Relaxed structures from a DFT study of GaN (P63mc) with Sb on 1.39% of the N sites (6.1×10²⁰ cm⁻³); periodic array of neutral dopants, at the undoped r2SCAN lattice

They can include metastable forms, forms that only their symmetry keeps from distorting, and reference structures, such as a clean host or a free molecule. Many lattices were held, and may come from another functional.

A doped cell (72 Ga, 71 N and 1 Sb atoms), relaxed in r2SCAN on the undoped crystal's lattice:
144
Lattice="0 11.0292 0 -9.5516 5.5146 0 0 0 15.5533" pbc="T T T"
Sb 0 1.838 1.895
N -3.184 7.353 1.933
N -6.368 12.867 1.933
N -4.747 4.579 1.956
N -1.639 4.71 1.954
N -6.245 7.336 1.954
N 0 7.387 1.956
N -1.668 10.012 1.954
N -4.805 10.093 1.956
N -7.913 10.225 1.954
N -3.306 12.85 1.954
N -7.884 15.527 1.954
Ga -3.155 3.66 2.597
Ga -4.697 6.404 2.598
Ga -1.605 6.516 2.598
Ga -3.249 9.138 2.598
Ga -6.396 9.175 2.597
Ga 0 9.224 2.597
Ga -4.854 11.919 2.598
Ga -7.946 12.031 2.598
Ga -6.303 14.653 2.598
Ga 0 4.049 2.741
Ga -7.637 6.247 2.741
Ga -1.915 11.762 2.741
N -3.174 3.671 4.558
N -4.76 6.427 4.556
N -1.594 6.451 4.556
N -6.377 9.185 4.558
N -3.197 9.181 4.556
N 0 9.202 4.558
N -4.792 11.942 4.556
N -7.957 11.965 4.556
N -6.354 14.695 4.556
N 0 3.751 4.658
N -7.895 6.396 4.658
N -1.657 11.911 4.658
Ga 0 1.838 5.144
Ga -4.77 4.592 5.192
Ga -1.617 4.623 5.236
Ga -6.331 7.361 5.236
Ga -3.184 7.353 5.208
Ga 0 7.359 5.192
Ga -7.934 10.138 5.236
Ga -4.782 10.107 5.192
Ga -1.603 10.074 5.236
Ga -6.368 12.867 5.208
Ga -3.221 12.875 5.236
Ga -7.948 15.589 5.236
N 0 1.838 7.12
N -4.778 4.597 7.141
N 0 7.35 7.141
N -4.773 10.112 7.141
N -1.605 4.606 7.174
N -6.352 7.359 7.174
N -3.184 7.353 7.152
N -7.946 10.12 7.174
N -1.594 10.093 7.174
N -6.368 12.867 7.152
N -3.199 12.874 7.174
N -7.957 15.608 7.174
Ga -1.591 0.92 7.768
Ga -6.357 3.672 7.793
Ga -3.195 3.683 7.793
Ga 0 3.675 7.768
Ga -7.961 6.434 7.768
Ga -4.767 6.427 7.793
Ga -1.591 6.445 7.793
Ga -6.357 9.197 7.793
Ga -3.194 9.187 7.793
Ga 0 9.178 7.793
Ga -4.785 11.942 7.793
Ga -7.961 11.96 7.793
N -6.357 3.672 9.735
N -3.192 3.681 9.73
N 0 3.68 9.725
N -7.956 6.432 9.725
N -4.766 6.426 9.735
N -1.59 6.446 9.735
N -6.36 9.196 9.73
N -3.195 9.186 9.735
N 0 9.182 9.73
N -4.785 11.941 9.735
N -1.595 11.946 9.725
N -7.961 11.96 9.735
Ga 0 1.838 10.35
Ga -1.602 4.604 10.345
Ga -6.355 7.358 10.345
Ga -7.949 10.119 10.345
Ga -1.594 10.097 10.345
Ga -3.196 12.872 10.345
Ga -7.958 15.611 10.345
Ga -4.775 4.595 10.382
Ga -3.184 7.353 10.379
Ga 0 7.353 10.382
Ga -4.776 10.11 10.382
Ga -6.368 12.867 10.379
N 0 1.838 12.313
N -4.774 4.595 12.328
N -1.617 4.614 12.285
N -6.339 7.365 12.285
N -3.184 7.353 12.324
N 0 7.354 12.328
N -7.935 10.129 12.285
N -4.777 10.109 12.328
N -1.596 10.08 12.285
N -6.368 12.867 12.324
N -3.212 12.88 12.285
N -7.956 15.594 12.285
Ga 0 3.734 12.855
Ga -7.909 6.405 12.855
Ga -1.642 11.919 12.855
Ga -6.363 3.673 12.96
Ga -3.18 3.674 12.958
Ga -4.77 6.431 12.96
Ga -1.593 6.44 12.96
Ga -6.372 9.189 12.958
Ga -3.189 9.187 12.96
Ga 0 9.196 12.958
Ga -4.781 11.946 12.96
Ga -7.959 11.954 12.96
N 0 3.758 14.776
N -7.889 6.393 14.776
N -1.662 11.908 14.776
N -6.355 3.673 14.907
N -3.166 3.666 14.917
N -4.767 6.424 14.907
N -1.588 6.446 14.907
N -6.386 9.181 14.917
N -3.197 9.188 14.907
N 0 9.212 14.917
N -4.785 11.939 14.907
N -7.963 11.961 14.907
Ga 0 1.838 15.071
Ga -7.944 4.604 15.545
Ga -1.576 4.605 15.545
Ga -6.367 7.334 15.545
Ga -3.184 7.353 15.54
Ga -7.975 10.12 15.545
Ga -1.608 10.119 15.545
Ga -3.184 12.849 15.545
Ga -6.368 12.867 15.54
Ga -4.761 4.587 15.551
Ga 0 7.37 15.551
Ga -4.79 10.102 15.551
